Calculations on Sc$_2$BN$_3$ (P$\bar{3}$m1, no. 164) with r2SCAN yield a lowest q = 0 optical phonon frequency ν$_{opt}$ (minus sign if imaginary) of -536.5 cm^-1. With LDA, we obtain for TaN (P6$_3$mc, no. 186) a formation energy per atom of -1.1 eV/atom. When TaN (hexagonal) is measured, the formation enthalpy is -251 kJ/mol (298 K). With PBE+D3(BJ), we obtain for PtS$_2$ (P$\bar{3}$m1, no. 164) a lowest q = 0 optical phonon frequency ν$_{opt}$ (minus sign if imaginary) of 295.1 cm^-1. Calculations on Ga$_6$PAs$_5$ (P3m1, no. 156) (in the Al$_6$PAs$_5$ lattice) with PBEsol yield a theoretical energy gap of 0.5 eV. With optB86b-vdW, we obtain for GeO (P4/nmm, no. 129) a frequency of the highest optical mode at Γ in the computed cell of 476.2 cm^-1. With HSE06@PBE, we obtain for a sheet of Bi2InSbTe6 a theoretical minimum direct band gap of 1.240 eV. Calculations on In$_2$Pd$_8$Se (P4/mmm, no. 123) ([100], [001] shear strain component = +6.75%) with SevenNet-l3i5 (machine-learned potential) yield a strain-induced change in total energy of 11.49 meV/atom and a tangential stress of 3.292 GPa. Calculations on beta-HGaO2 (Pmn21) with mBJ yield a theoretical minimum direct band gap of 5.488 eV. Experiment gives HGaO2 (Pnma) a band gap of 4.9 eV (nanostructure, UV-vis absorption). Calculations on an atomically thin sheet of TaSe$_2$ (isotropic in-plane strain of -1%) with PBE yield a work function φ of 5.5 eV. Calculations on Nb$_3$Mo$_3$CN$_5$ (P4mm, no. 99) (in the Ta$_3$Nb$_3$CN$_5$ lattice) with PBEsol yield a D(E) averaged from about 0.4 eV below to about 0.4 eV above E$_F$ of 0.468 states/eV per atom. Calculations on B2 TiPt (Pm-3m) (at 9 GPa) with r2SCAN (remark: without LO-TO splitting) yield a highest Γ-point phonon frequency of 168 cm^-1. Calculations on ReSnSe$_4$ (P$\bar{3}$m1, no. 164) (at a pressure of 1.5 GPa) with rev-vdW-DF2 yield an a of 3.678 Å, a unit-cell parameter c of 11.48 Å, a density of 7.668 g/cm^3, a mean nearest-neighbour (NN) spacing of 2.624 Å, a shortest Sn–X distance (X in the first shell) of 2.693 Å and a distance from Sn to its farthest first-shell neighbor of 2.693 Å. With PET-OMAD-S (machine-learned potential), we obtain for Sn$_6$SSe$_2$Te$_3$ (C2, no. 5) (remark: without LO-TO splitting) a highest Γ-point phonon frequency of 145 cm^-1. Calculations on Bi$_3$Au (P4/mmm, no. 123) with WC yield a D(E) averaged from about 0.2 eV below to about 0.2 eV above E$_F$ of 0.468 states/eV per atom and a mean magnitude of the group velocity on the Fermi surface of 11.04 10⁵ m/s. Calculations on Rb$_2$GeSe$_3$ (C2/m, no. 12) (-1.5% (001) biaxial strain) with PBE0@PBE yield a theoretical energy gap of 3.1 eV. Calculations on an atomically thin sheet of BiSbSe$_3$ (isotropic in-plane strain of -1.2%) with r2SCAN (remark: doubtful) yield a m$_h$* (harmonic average over directions) of 1.388 m_0.